Within RPBE, CoPd (space group R-3m) is found to have a density of electronic states g(E) within roughly 0.2 eV on either side of the Fermi level of 1.085 states/eV per atom, a ⟨vF⟩ of 3.562 10⁵ m/s, a spin polarization near EF of -74.75 % and a largest atomic spin magnetic moment of 1.905 μ_B. In experiments on CoPd (phase not stated), the ordered moment is 2 μB (for Co, neutron diffraction). ε-GaTe (space group P-6m2) was studied in PBE+D4 (remark: without LO-TO splitting), where its maximum zone-center phonon frequency (no LO-TO splitting) equals 328 cm-1. Experiment gives GaTe (monoclinic layered, C2/m) a highest zone-centre phonon of 280 cm⁻¹ (300 K, Raman spectroscopy). Within GGA-PBE, Ti5Nb (space group Pmmm) (+2.4% biaxial strain parallel to (010)) is found to have a calculated VBM–CBM gap of 0.00 eV. CdAs2 (space group I4122) (-1% biaxial strain in the (001) plane) was studied in GGA-PBEsol (remark: doubtful: the gap is so narrow that the bands may be crossed or inverted), where its calculated VBM–CBM gap equals 0.14 eV. Experimentally, unstrained CdAs2 (I4122) has a band gap of 1.0 eV (approximate value, crystalline). NiAg3 (space group Pmm2) was studied in GGA-PBEsol, where its ρ equals 10.50 g cm⁻³, its avg. NN distance rNN equals 2.732 Å, its length of lattice vector a equals 2.786 Å, its b lattice parameter equals 4.542 Å, its c equals 4.779 Å and its mean distance between the nickel site and the 12 closest atoms equals 2.770 Å. A two-dimensional (2D) nanosheet of W2SeTe3 (uniaxially strained in-plane by +3%, normal to a shortest lattice vector) was studied in HSE06@PBE, where its calculated VBM–CBM gap equals 1.53 eV. Within PBE+D3(BJ), PNbC2 (space group P63mc) is found to have a cell volume per atom of 11.4 A^3/atom. Within MACE-MPA-0+D3(BJ) (machine-learned potential), hexagonal-diamond Ge (space group P63/mmc) (-0.8% biaxial strain in the (10-10) plane) is found to have a lowest zone-centre optic mode frequency (negative when imaginary) of 72.00 cm-1. Within rSCAN, Lu2Si2O7 (space group Fd-3m) (remark: doubtful: it includes the strain energy of another functional's geometry) is found to have a formation energy of -3.42 eV atom⁻¹. A sheet of TiVSnS6 (+1% biaxial strain in its plane) was studied in r²SCAN, where its net magnetic moment μ equals 0.11 μB per atom. Within r²SCAN, Nb6CN5 (space group P2/m) is found to have a length of lattice vector a of 5.415 Å, a b lattice parameter of 3.125 Å, a c of 7.691 Å, a ρ of 8.160 g cm⁻³, an avg. NN distance rNN of 2.187 Å and a conventional-cell β of 90.07 deg. Within MACE-MPA-0 (machine-learned potential), Ni2InSb (space group P21) (remark: without LO-TO splitting) is found to have a maximum zone-center phonon frequency (no LO-TO splitting) of 191 cm-1.